1. scheelite strontium tungstate (space group I4_1/a): vdW-DF3-opt2 lattice constant a 5.421 Å, length of lattice vector c 11.920 Å; vs measured: a = 5.408, c = 11.932 Å (scheelite)
2. TaPt3 (space group P2_1/m): HSEsol lattice constant a 4.853 Å, b lattice parameter 5.509 Å, length of lattice vector c 9.235 Å, β 100.72 degrees
3. perovskite yttrium orthoferrite: GGA-PBE lattice constant a 5.653 Å, b lattice parameter 7.644 Å, length of lattice vector c 5.285 Å; vs measured: a = 5.588, b = 7.595, c = 5.274 Å (diffraction, on the paper's own axes)
4. lithium perchlorate (space group Pnma): B3LYP lattice constant a 8.726 Å, b lattice parameter 7.001 Å, length of lattice vector c 4.917 Å; vs measured: a = 8.645, b = 6.851, c = 4.825 Å (173 K, diffraction, on the paper's own axes)
5. Cd4As2Br3 (space group Pa-3): r2SCAN+rVV10 lattice constant a 12.620 Å; vs measured: a = 12.625 Å (150 K, diffraction)
6. perovskite neodymium scandate: revTPSS lattice constant a 5.798 Å, b lattice parameter 8.023 Å, length of lattice vector c 5.581 Å; vs measured: a = 5.777, b = 8.005, c = 5.577 Å (diffraction, on the paper's own axes)
7. trirutile zinc antimonate: r2SCAN+D3 lattice constant a 4.667 Å, length of lattice vector c 9.277 Å; vs measured: a = 4.66, c = 9.24 Å (tetragonal)
8. cubic uranium dioxide: HSEsol lattice constant a 5.418 Å; vs measured: a = 5.468 Å (fluorite)
9. cubic Laves phase lanthanum dialuminide: vdW-DF2 lattice constant a 8.277 Å; vs measured: a = 8.149 Å (powder XRD)
10. europium monoxide (space group Fm-3m): BEEF-vdW lattice constant a 5.132 Å; vs measured: a = 5.15 Å (NaCl type)
11. K2EuGeSe5 (space group P2_1/c): LAK lattice constant a 12.030 Å, b lattice parameter 10.086 Å, length of lattice vector c 8.975 Å, β 90.28 degrees
12. NaCl-type cerium nitride: r2SCANh lattice constant a 5.151 Å; vs measured: a = 5.01 Å (NaCl type)
13. rutile cobalt(II) fluoride: LDA lattice constant a 4.773 Å, length of lattice vector c 2.789 Å; vs measured: a = 4.695, c = 3.177 Å (rutile)
14. wulfenite (lead molybdate): HSE lattice constant a 5.468 Å, length of lattice vector c 12.167 Å; vs measured: a = 5.436 Å (tetragonal)
15. FeB-type YPt (space group Pnma): GGA-PBE lattice constant a 7.078 Å, b lattice parameter 4.524 Å, length of lattice vector c 5.586 Å
16. red bronze KMo3O9 (space group C2/m): BLYP (remark: it relaxed far from the starting structure) lattice constant a 16.105 Å, b lattice parameter 7.714 Å, length of lattice vector c 6.552 Å, β 92.35 degrees